r2SCAN+D3(BJ) run on Li2Ba2ZrS5 [C2/m], +1% (001) biaxial strain (remark: without LO-TO splitting) finished: highest Γ-point phonon frequency = 469 1/cm
PET-MAD-S 1.6 (machine-learned potential) run on Ti2WGe2Si4 [C222] (remark: without LO-TO splitting) finished: highest Γ-point phonon frequency = 387 1/cm
HSE06 run on RbCrF6 [R-3], -3.6% (0001) biaxial strain finished: net magnetization = 0.12 μ_B/atom
PET-OMAD-S (machine-learned potential) run on ScZrP2 [I4_1/amd] finished: elastic constant C44 = 39.34 GPa, Poisson's ratio (Hill) = 0.268, isotropic aggregate V_P = 6.762 km/s, isotropic aggregate V_S = 3.809 km/s, Debye temperature Θ_D from the average sound velocity = 482.3 K
MS-B86bl run on NaReCl6 [R-3] (remark: doubtful: it includes the strain energy of another functional's geometry) finished: ΔE_f = -0.75 eV atom⁻¹
r²SCAN run on Cs3Au3P2 [R-3m] (remark: without LO-TO splitting) finished: highest Γ-point phonon frequency = 309 1/cm
HSE12 run on WTi2C3 [Cm] finished: average DOS within approximately ±0.2 eV of the Fermi level = 0.123 states/eV per atom
PBEsol run on hexagonal close-packed Ir, +1.2% (11-20) biaxial strain finished: volume per atom = 14.4 A^3/atom [experimental value: unstrained Ir (Fm-3m): volume 14.15 Å³/atom (diffraction)]
PBEsol run on L12 FePt3 [Pm-3m], -1.6% (001) biaxial strain (remark: not the ground state) finished: lowest zone-center optical phonon frequency (negative if imaginary) = 102.6 1/cm
PBEsol run on Zr2TiGa [P4/mmm], on the lattice of Zr2TiSn finished: average DOS within approximately ±0.2 eV of the Fermi level = 1.106 states/eV per atom, Drude ħω_p (rms average over x, y and z) = 3.588 eV, ω_p (basal plane) = 3.811 eV, unscreened plasma frequency along c = 3.092 eV, direction-averaged ρλ = 12.38 10⁻¹⁶ Ω m², (ρλ)_ab = 10.86 10⁻¹⁶ Ω m²
PBEsol run on MnCoRhSn [Pmmm] finished: ΔE_f = -0.15 eV atom⁻¹
PET-OMAD-S (machine-learned potential) run on HfPd2Al [P4/mmm] finished: ΔE_f = -0.78 eV atom⁻¹
PBEsol run on ordered Al0.5In0.5P0.75Sb0.25 [Pmm2] finished: electron effective mass m* = 0.15 m₀
r²SCAN run on Sc2InGaN4 [Amm2], -3.6% uniaxial strain along [100] finished: strain energy = 10.52 meV atom⁻¹, uniaxial stress (tension positive) = -6.822 GPa
PBEsol run on SrP [P-6m2] finished: volume per atom = 27.6 A^3/atom [experimental value: SrP (P-62m): volume 28.14 Å³/atom (diffraction)]
PBEsol+U run on ordered Mg0.25Zn0.25Cd0.5S0.5Se0.5 [Pm] finished: mixing enthalpy with respect to Pm MgCd3S2Se2 and Pm MgZn3S2Se2 = 13.44 meV atom⁻¹
PBEsol run on LaRhF6 [R-3], constrained to the YRhF6 lattice (remark: without LO-TO splitting) finished: highest Γ-point phonon frequency = 583 1/cm
PBEsol run on wurtzite MgSe [P6_3mc] finished: energy relative to the NiAs-type phase = 35.58 meV atom⁻¹
PBEsol run on LiYS2 [I-42d] finished: static dielectric constant ε_0 = 7.4
HSE06 run on NaBC [P-6m2] finished: calculated minimum direct band gap = 1.856 eV
HSE06 run on Nb5Ru [P4/mmm] (remark: without LO-TO splitting) finished: highest Γ-point phonon frequency = 252 1/cm
HSE06 run on ordered LaIn0.5Ga0.5O3 [R-3] finished: lowest zone-center optical phonon frequency (negative if imaginary) = 41.99 1/cm
HSE06 run on SrHSBr [P63mc] finished: calculated bandgap = 5.18 eV
PBEsol run on V6NiPt [Pm-3] finished: calculated bandgap = 0.00 eV
PBEsol+DMFT run on FeRu2In [R-3m] finished: largest paramagnetic-state d-shell local moment at long times = 2.683 μ_B, largest unscreened (instantaneous) d-shell local moment = 2.889 μ_B
SCAN run on CdAl4As4Se [R3m] finished: electron effective mass m* = 0.34 m₀
r2SCANh run on YScO4 [Cm] finished: calculated bandgap = 5.09 eV
r²SCAN run on Hg3SeTe2 [I-4m2], uniaxially strained by -0.75% along [100] (remark: without LO-TO splitting) finished: highest Γ-point phonon frequency = 148 1/cm
r²SCAN run on Ba2NF [R-3m], +0.8% (0001) biaxial strain finished: strain energy = 0.860 meV atom⁻¹, average in-plane stress (tensile positive) = 0.749 GPa
r²SCAN run on Sr2SnAgN [P4/mmm] finished: average DOS within approximately ±0.2 eV of the Fermi level = 0.524 states/eV per atom, Drude ħω_p (rms average over x, y and z) = 4.753 eV, ω_p (basal plane) = 4.845 eV, direction-averaged ρλ = 14.11 10⁻¹⁶ Ω m², (ρλ)_ab = 14.03 10⁻¹⁶ Ω m², ρλ product along [001] = 14.26 10⁻¹⁶ Ω m²
PET-MAD-S 1.6 (machine-learned potential) run on InGa3AsSb3 [Cm] finished: bulk modulus B = 45 GPa
LDA run on Ti2ZrSnS8 [Cm] finished: volume per atom = 19.7 A^3/atom